DFT results

## TaPt₂(001) (space group Pnma), 8.5 Å thick
PBEsol results
work function: 4.26 eV

## AgCd₂GaSe₄ (space group I4̄2m)
HLE16 results
calculated smallest direct gap: 1.624 eV
experimental value: AgCd2GaSe4 (Pmn21): band gap = 1.7 eV (293 K, optical absorption edge)

## HfZrTiTe6 (space group P3m1), Bi substituting for Hf, 1 in 4
PET-OMat-S (machine-learned potential) results
remark: doubtful: it includes the strain energy of another functional's geometry
substitution energy: 2.78 eV

## RbLiCl₂ (space group P4/nmm), neutral native chlorine interstitial (Clᵢ), periodic cell with 32 atoms
GW (G0W0@r2SCAN) results
calculated gap between filled and empty levels: 3.501 eV

## Ga₃BN₃P(112̄0) (space group P3m1), 7.9 Å thick
r²SCAN results
surface energy: 1.52 J/m2

## zinc-blende ZnS (space group F-43m), Co substituting for Zn, 25% Co
vdW-DF-C09 results
net spin moment of the cell: 3 μB
largest spin moment on one atom: 2.322 μB

## Ta₂NbWC₃ (space group R3m), substitutional titanium impurity at the niobium site (Ti_Nb), sublattice concentration 1/4
r²SCAN results
lattice constant a: 3.097 Å
lattice constant c: 30.22 Å
mean distance from the doped site to its 6 nearest neighbours: 2.195 Å
change in volume per atom: -0.665 %

## K2ScRuO6 (space group Fm-3m), neutral Sc-on-K antisite, 40-atom cell, from the pure elements
PBEsol results
formation energy: -4.55 eV

## BaNiAuP(100) (space group P4/nmm), 3.9 Å thick
HSE06 results
ionization potential: 4.76 eV

## Zr₃TaWC₅ (space group R3m)
HSEsol results
density of states within about 0.4 eV of the Fermi level: 0.210 states/eV per atom

## half-Heusler TiPtGe
PBEsol+DMFT results
largest lasting moment of a d shell in the paramagnet: 0.046 μB
largest instantaneous moment of a d shell: 1.557 μB

## Mg₇Sc (space group Fm3̄m), substitutional yttrium impurity at the scandium site (Y_Sc), sublattice concentration 1/8
r²SCAN results
substitution energy: 0.07 eV

## GeSi₂O₆(010) (space group C2/c), 11.1 Å thick
HSE06 results
electron affinity: 3.02 eV

## TaW3S4Se4 (space group Cm), Sb substituting for Se (site 1 of 4), 12.5% Sb
GFN1-xTB (tight binding) results
density of states within about 0.4 eV of the Fermi level: 0.262 states/eV per atom

## Cu₂SiTe₄ (space group I4̄2m), substitutional iodine impurity at the tellurium site (I_Te), 3.12% I doping
PBEsol results
density of states within about 0.4 eV of the Fermi level: 0.565 states/eV per atom

## NaBa₃Ta₂O₉ (space group P3̄m1), neutral vacancy on the barium sublattice (V_Ba) (site 2 of 2), 45-atom supercell, elemental reference states
r²SCAN results
formation energy: 10.00 eV

## MgMoN₂ (space group P6₃/mmc), substitutional antimony impurity at the magnesium site (Sb_Mg), sublattice concentration 1/8
r²SCAN results
lattice constant a: 2.946 Å
lattice constant c: 10.64 Å
mean distance from the doped site to its 6 nearest neighbours: 2.246 Å
change in volume per atom: 3.645 %

## La₄Zn₄AlIn₃ (space group Pm)
r²SCAN results
volume: 24.9 Å³/atom

## MgNiSn₂(100) (space group Cmmm), 9.2 Å thick
GAM results
calculated band gap: 0.00 eV

## CaFeO₂Cl (space group C2/m), neutral vacancy on the iron sublattice (V_Fe), periodic cell with 30 atoms
r²SCAN results
remark: not the ground state
net spin moment of the cell: 22 μB
largest spin moment on one atom: 3.705 μB

## Ta₃V₂Mo₃(010) (space group Immm), 11.2 Å thick
vdW-DF3-opt1 results
work function: 4.85 eV

## Hf₂Zr₂C (space group C2/m)
PET-OMAD-S (machine-learned potential) results
bulk modulus: 105 GPa

## marcasite FeS2 (space group Pnnm), (100) surface, 11.0 Å film
r²SCAN results
surface energy: 2.05 J/m2

## Ti4SnTe8 (space group R-3m), neutral C interstitial, 26-atom cell
HSE06 results
remark: doubtful
net spin moment of the cell: 2 μB
largest spin moment on one atom: 0.870 μB